With DFT-PBE, we obtain for AlIn₅WO₁₂ (space group P1, no. 1) a mean distance from Al to its 6 nearest neighbours of 2.072 Å.
Calculations on the (001) surface of rock-salt TaC (space group Fm-3m) (6.7 Å film) with DFT-PBEsol yield a density of states within about 0.2 eV of the Fermi level of 0.325 states/eV per atom.
With DFT-PBEsol, we obtain for a neutral Co-on-Si antisite defect (next to 2 Co and 2 Ni) in Co₃NiSi₈ (space group Cmmm, no. 65) (vs. pure elements, 24 atoms/cell) a formation energy of 1.42 eV.
Calculations on the (010) surface of PtNiSi2 (space group Pmn21) (5.4 Å film) with PW91 yield a density of states within about 0.2 eV of the Fermi level of 0.636 states/eV per atom.
Calculations on a neutral Na-on-Al antisite defect in NaAlSi (space group P4/nmm, no. 129) (vs. pure elements, 24 atoms/cell) with DFT (r2SCAN) yield a formation energy of 1.62 eV.
Calculations on a (10-10)-oriented LiAg surface (space group P6₃/mmc, no. 194) (5.1 Å slab) with PET-MAD-S 1.6 (machine-learned potential) yield a surface energy of 0.74 J/m².
With PBE+D3(BJ), we obtain for a sheet of InGaSe2 (space group P63mc) (4 layers) a hole mass (harmonic mean over directions) of 1.456 m_e.
With DFT-PBEsol, we obtain for O substituting for N (next to 1 Al and 3 Ga) in GaAlN2 (space group P3m1) (1 in 18) a lattice constant a of 3.156 Å, a lattice constant c of 5.120 Å, a mean distance from the doped site to its 4 nearest neighbours of 1.987 Å and a change in volume per atom of 1.095 %.
Calculations on Na₃LiCu₄O₄ (space group Imm2, no. 44) with DFT-PBEsol yield a mean distance from Na to its 4 nearest neighbours of 2.317 Å.
Calculations on a neutral H interstitial in LiLa₄AuO₈ (space group Cmmm, no. 65) (supercell size: 28 atoms) with DFT-PBEsol yield a calculated widest gap near the Fermi level of 0.991 eV and a calculated gap between filled and empty levels of 0.273 eV.
With AM05, we obtain for vanadium substituting for Nb in niobium(IV) oxide (space group I4₁/a, no. 88) (sublattice concentration 1/8) (remark: doubtful: the moment doesn't fit the electron count, so bands are partly filled on this k-mesh) a net spin moment of the cell of 3.069 μB and a largest spin moment on one atom of 1.982 μB.
Calculations on the (010) surface of BaAg2TiSe4 (space group I222) (3.7 Å film) with MACE-MPA-0 (machine-learned potential) yield a surface energy of 0.21 J/m².
With DFT-PBEsol, we obtain for S substituting for N (next to 1 Hf and 5 Zr) in HfZr₃C₂N₂ (space group Cm, no. 8) (25% S doping) a density of states within about 0.4 eV of the Fermi level of 0.302 states/eV per atom.
With r²SCAN+rVV10, we obtain for Te2Se (space group C2) a calculated band gap of 0.52 eV.
With DFT-PBE, we obtain for a nanosheet of GeSb₂SeTe₃ (space group R3m, no. 160) (1L) (remark: doubtful) an ionization potential of 5.01 eV.
With PET-OMat-S (machine-learned potential), we obtain for a (110)-oriented HfTiNi₂Sn₂ surface (space group Pmn2₁, no. 31) (11.5 Å slab) a surface energy of 1.93 J/m².
With DFT-PBE, we obtain for C16 Zr2Ni (space group I4/mcm) a lattice constant a of 6.494 Å, a lattice constant c of 5.230 Å, a density of 7.263 g/cm³, a mean distance to the nearest neighbour of 2.711 Å and a shortest distance between two atoms of 2.615 Å. In the lab, it shows a = 6.509, c = 5.259 Å (303 K, powder XRD) and a density of 7.234 g/cm³ (single crystal, 293 K).
Calculations on ZrGe2SiO8 (space group Cmmm) with SCAN (remark: doubtful: it includes the strain energy of another functional's geometry) yield a formation energy of -2.50 eV per atom.
With PBE+D3(BJ), we obtain for the (010) surface of Ga3P2As (space group Cm) (11.7 Å film) an ionization potential of 5.18 eV.
Calculations on InGa₅N₆ (space group P3m1, no. 156) with HSEsol yield a calculated widest gap near the Fermi level of 1.809 eV and a calculated gap between filled and empty levels of 1.809 eV.
With DFT-PBE, we obtain for a (001)-oriented HfWO₄ surface (space group P2₁, no. 4) (10.4 Å slab) a surface energy of 2.03 J/m².
Calculations on C substituting for N in tetragonal LiH₂N (12.5% C doping) with DFT-PBEsol yield a lattice constant a of 4.940 Å, a lattice constant c of 10.31 Å, a mean distance from the doped site to its 2 nearest neighbours of 1.122 Å and a change in volume per atom of 2.126 %.
With HSEsol, we obtain for Cd substituting for In in a sheet of indium(II) telluride (sublattice concentration 1/18) (remark: doubtful) an electron affinity of 5.25 eV.
With HSE06@PBE, we obtain for a (10-10)-oriented wurtzite cadmium(II) selenide surface (space group P6₃mc, no. 186) (15.2 Å slab) a calculated smallest direct gap of 1.706 eV. Measurements on bulk CdSe (hexagonal, P63mc) find a band gap of 1.8 eV.